Sr2AuGa3 (#187) | r2SCAN | calculated bandgap: 0.0 eV
CsCrS2 (P-1) | r2SCAN | theoretical density: 3.35 g/cc | cohesive energy E_c: 3.67 eV atom⁻¹
ZrAg (Cmcm) | r2SCAN | total magnetic moment per atom: 0.2 μB per atom
BaMn5O6 (#157) | r²SCAN+U | theoretical density: 4.77 g/cc
YBe3As3 (R-3) | HSE06 | calculated direct band gap: 1.48 eV
RbCuC2 (P4/mmm) | r²SCAN+rVV10 | V/N: 24 Å3/atom; vs expt.: volume 24.47 Å³/atom (diffraction)
CsAuHg (#44) | r2SCAN | theoretical density: 9.05 g/cc | cohesive energy E_c: 1.78 eV atom⁻¹
LiPdO2 (#12), double counting: following, kelvin: 600 | PBEsol+DMFT at 600 K, paramagnetic | PM-state E_gap (DMFT): 0.8 eV | DMFT long-time local moment along one axis in the paramagnetic state, maximum over sites: 0.8 μB | largest single-axis instantaneous local moment from dynamical mean-field theory: 1.20 μB
Sr4Fe4O11 (#65) | r²SCAN+U | maximum local moment m_max: 3.71 μB | J_s: 0.00 T | absolute spin polarisation at the Fermi level: 0.0 % | magnetic energy difference ΔE = E_other − E_FM (lowest-energy other order): -62.3 meV per magnetic atom; vs expt.: ordered moment 3.55 μB (orthorhombic oxygen-vacancy-ordered perovskite, powder, for Fe, neutron diffraction)
LuSeI (#59) | HSE06 | calculated direct band gap: 3.11 eV
Co5Pd4H (#139) | r2SCAN | formation energy from the elements: 0.1 eV atom⁻¹
calcium carbide (CaC2) (#139) | r2SCAN | electronic dielectric permittivity ε_el (r2SCAN meta-GGA): 3.73
LaHSe (#187) | r²SCAN+rVV10 | calculated bandgap: 2.3 eV
HfVF6 (Fm-3m) | r2SCAN | theoretical density: 4.25 g/cc | energy relative to competing phases: 0 meV per atom | cohesive energy E_c: 5.73 eV atom⁻¹
lithium potassium molybdate (KLiMoO4) (#173) | PBE | formation energy from the elements: -2.2 eV atom⁻¹
SrCa2WO6 (#7) | HSE06 | calculated direct band gap: 4.84 eV | calculated band gap with SOC: 4.67 eV